First-principles data

We ran PET-MAD-S 1.6+D3(BJ) (machine-learned potential) on sodium lutetium sulfide (R$\bar{3}$m, #166) (+4.5% uniaxial strain parallel to [1$\bar{1}$00]) and found that its E(ε) − E(0) is 13.88 meV atom⁻¹ and its uniaxial stress (tension positive) is 4.672 GPa.
When ordered W$_{0.75}$Mo$_{0.25}$SeTe (Pmm2, #25) is calculated with HSE06 hybrid DFT, the theoretical bandgap energy is 1.15 eV.
Experiment gives Fe (Fm-3m) a volume of 11.58 Å³/atom (diffraction). When iron (Fm$\bar{3}$m, #225) is calculated with DFT-LDA (remark: doubtful), the V/N is 9.7 Å³ per atom.
We ran DFT (PBE) on SnOS (P2$_{1}$3, #198) (remark: doubtful) and found that its longitudinal sound speed in the polycrystalline material is 4.357 km s⁻¹, its v$_{t}$ (polycrystal) is 1.454 km s⁻¹ and its Debye temperature derived from elastic moduli is 192.4 K.
When CoRuPd$_{2}$Ge$_{2}$ (P$\bar{6}$m2, #187) is calculated with SevenNet-l3i5 (machine-learned potential), the V/N is 14.0 Å³ per atom.
Experimentally, BiFeO3 (R3c) has an ordered moment of 3.9 μB (for Fe, give or take 0.2, including the spin that spreads onto neighbouring oxygen, at 5 K, by inelastic neutron scattering, on a single crystal). We ran AM05 on tetragonal BFO and found that its maximum local spin moment is 3.384 μB.
We ran HSE03 on ordered Sr$_{0.5}$Ca$_{0.5}$MgH$_{4}$ (P$\bar{3}$m1, #164) and found that its theoretical bandgap energy is 3.25 eV.
We ran PBE+D3(BJ) on Ba$_{2}$CsPCl$_{2}$ (P$\bar{6}$m2, #187) and found that its theoretical direct band gap is 1.263 eV.